We ran DFT (LDA) on Hf4 Ta3 (Imm2, orthorhombic) (under 6 GPa) and found that its density of states within about 0.2 eV of the Fermi level is 1.231 states/eV per atom. We ran DFT-r2SCAN on Pd3AuCu4 (Pmm2) (-3% uniaxial strain along [001]) (remark: doubtful: the k-mesh, or the interpolation on it, may be too coarse) and found that its density of states within about 0.2 eV of the Fermi level is 0.364 states/eV per atom. When C1 Ge3 (P63mc, hexagonal) is calculated with DFT-PBE, the density of states within about 0.2 eV of the Fermi level is 0.177 states/eV per atom, the shear modulus (Hill average) is 46.80 GPa, the Young's modulus (Hill average) is 118.2 GPa, the elastic constant C11 is 129.0 GPa, the elastic constant C12 is 56.80 GPa and the elastic constant C13 is 44.64 GPa. We ran vdW-DF-C09 on Ag2 In1 Mg1 (Fm-3m, cubic) (same cell size and shape as MgAg2Cd) and found that its density of states within about 0.2 eV of the Fermi level is 0.196 states/eV per atom and its mean Fermi velocity is 14.68 10⁵ m/s. When a freestanding sheet of Nb1 S4 W1 (under an in-plane biaxial strain of +1%) is calculated with GFN1-xTB (tight binding), the density of states within about 0.2 eV of the Fermi level is 0.825 states/eV per atom, the energy relative to the unstrained cell is 2.195 meV/atom and the mean in-plane stress, positive in tension is 0.961 N/m. We ran DFT-PBEsol on rutile CrO2 (-1.6% isotropic strain within the (110) plane) and found that its density of states within about 0.2 eV of the Fermi level is 0.273 states/eV per atom, its spin polarisation near the Fermi level is 99.95 %, its largest spin moment on one atom is 1.991 μB, its energy relative to the unstrained cell is 10.57 meV/atom and its mean in-plane stress, positive in tension is -11.19 GPa. We ran DFT-PBEsol on Cu1 In1 (R-3m, rhombohedral) (same cell size and shape as AuIn) and found that its density of states within about 0.2 eV of the Fermi level is 0.429 states/eV per atom. When IrRhAg6 (P-6m2) is calculated with DFT-r2SCAN, the density of states within about 0.2 eV of the Fermi level is 0.776 states/eV per atom. We ran DFT-PBEsol on ordered W0.6Mo0.4N (P-6m2, hexagonal) (uniaxial [11-20] strain of -0.8%) and found that its density of states within about 0.2 eV of the Fermi level is 0.544 states/eV per atom, its energy relative to the unstrained cell is 1.079 meV/atom and its uniaxial stress, positive in tension is -4.586 GPa. When Ag1 Mg2 Pt1 (P4/mmm, tetragonal) (+5.4% [100]/[001] shear strain) is calculated with TPSS, the density of states within about 0.2 eV of the Fermi level is 0.330 states/eV per atom and the mean Fermi velocity is 7.933 10⁵ m/s. We ran DFT (LDA) on a freestanding sheet of Ag1 Ga1 S1 Se1 and found that its density of states within about 0.2 eV of the Fermi level is 0.635 states/eV per atom and its mean in-plane Young's modulus of the sheet is 20.11 N/m. When Nb3MoN4 (Pmm2) (+4.5% uniaxial strain along [010], other dimensions held) is calculated with optB88-vdW, the density of states within about 0.2 eV of the Fermi level is 0.317 states/eV per atom. When Fe1 Pt1 (Pm-3m, cubic) is calculated with DFT (LDA) (remark: not the ground state), the density of states within about 0.2 eV of the Fermi level is 1.477 states/eV per atom, the mean Fermi velocity is 2.999 10⁵ m/s, the spin polarisation near the Fermi level is -80.19 % and the largest spin moment on one atom is 2.853 μB. When Fe1 Pt1 (P4/mmm) is measured, the ordered moment is 2.8 μB (for Fe). We ran DFT-PBE on a freestanding sheet of Nb1 Se2 (same cell size and shape as NbS2) and found that its density of states within about 0.2 eV of the Fermi level is 0.917 states/eV per atom. We ran DFT-PBE on ordered Sn0.5Ge0.25Si0.25 (Pmm2, orthorhombic) and found that its density of states within about 0.2 eV of the Fermi level is 0.061 states/eV per atom. We ran DFT (LDA) on N5 Nb3 Ti2 (P-6m2, hexagonal) (+1.6% biaxial strain parallel to (0001), zero out-of-plane strain) and found that its density of states within about 0.2 eV of the Fermi level is 0.507 states/eV per atom, its energy relative to the unstrained cell is 11.85 meV/atom and its mean in-plane stress, positive in tension is 11.75 GPa.